First-principles data

According to GGA-PBEsol, a neutral vacancy on the bismuth sublattice (V(Bi)) in Li₃Bi [P6₃/mmc] (supercell size: 24 atoms) (remark: doubtful: the moment doesn't fit the electron count, so bands are partly filled on this k-mesh) has a net spin moment of the cell of 0.776 μB and a largest spin moment on one atom of 0.006 μB.
At the WC level, a neutral vacancy on the germanium sublattice (V(Ge)) (site 2 of 3) in ordered Ge₀.₇₅Si₀.₂₅ [R3̄m] (biaxially strained by +1% in the (0001) plane ({111} in cubic notation), cell of 32 atoms, germanium-rich conditions) (remark: doubtful: it includes the strain energy of another functional's geometry) shows a defect formation energy of 2.34 eV.
At the GGA-PBEsol level, zinc replacing gallium (Zn(Ga)) in GaBP₂ [P3m1] (1 out of 9) shows a substitution energy of 0.17 eV.
At the GGA-PBE level, CuAu-ordered In₀.₅Ga₀.₅P [P4̄m2] shows a density of 4.342 g/cm³, a mean distance to the nearest neighbour of 2.450 Å, a mean distance from In to its 4 nearest neighbours of 2.555 Å and a mean distance from Ga to its 4 nearest neighbours of 2.415 Å.
At the HSE03 level, Mn substituting for Cd in wurtzite CdTe [P63mc] (under +1.6% of biaxial strain in the (0001) plane, 5.56% Mn) shows a computed widest gap near the Fermi level of 1.373 eV, a computed gap between filled and empty levels of 1.373 eV, a net spin moment of the cell of 5 μB and a largest spin moment on one atom of 4.433 μB. In experiments on CdTe (P63mc), the band gap is 1.47 eV (film, UV-Vis absorption).
According to LAK, ordered Ga₀.₅Al₁.₅O₃ [R3] has a computed widest gap near the Fermi level of 5.638 eV and a computed gap between filled and empty levels of 5.638 eV. In the lab, Ga0.5Al1.5O3 (alloy, R-3c) shows a band gap of 7.88 eV (film, XPS energy-loss onset).
At the SevenNet-0 (machine-learned potential) level, the zinc-blende GaN(110) surface (11.0 Å thick film) shows a surface energy of 1.58 J/m².
According to PET-OMat-S (machine-learned potential), the Be₃Ni(100) surface [I4/mmm] (7.8 Å thick film) has a surface energy of 2.33 J/m².
According to GGA-PBEsol, the (11-20) surface of Pb2SSe [R-3m] (8.6 Å film) has an electron affinity of 3.55 eV.
According to MEAM (force field), MnFe₃ [C2/m] has a volume of 11.9 Å³ per atom.
At the GGA-PBE level, InAlPSb [P3m1] shows a density of states within about 0.2 eV of the Fermi level of 0.082 states/eV per atom.
According to LDA, the (11-20) surface of LaYO3 [P-3m1] (5.6 Å film) (remark: doubtful: the cell's symmetry or starting geometry may have kept it from a lower structure) has a surface energy of 1.44 J/m².
At the GGA-PBEsol level, a neutral vacancy on the titanium sublattice (V(Ti)) in SrTiO₃ [P4/mmm] (+1.5% biaxial strain in the (001) plane, 30-atom supercell) shows a net spin moment of the cell of 4 μB and a largest spin moment on one atom of 0.394 μB.
At the PBE+D3 level, the MgGeN₂(112̄0) surface [P3m1] (9.6 Å thick film) shows a computed smallest direct gap of 0.756 eV. As measured, MgGeN2 (Pna21) has a band gap of 4.28 eV (film, optical transmittance).
At the GGA-PBEsol level, ordered Hf₀.₅Ti₀.₅Si₂ [Amm2] (remark: doubtful: it includes the strain energy of another functional's geometry) shows an energy of formation of -0.65 eV per atom.
According to RPBE, the BaZnF₄(110) surface [Cmc2₁] (4.0 Å thick film) has an ionization potential of 6.62 eV.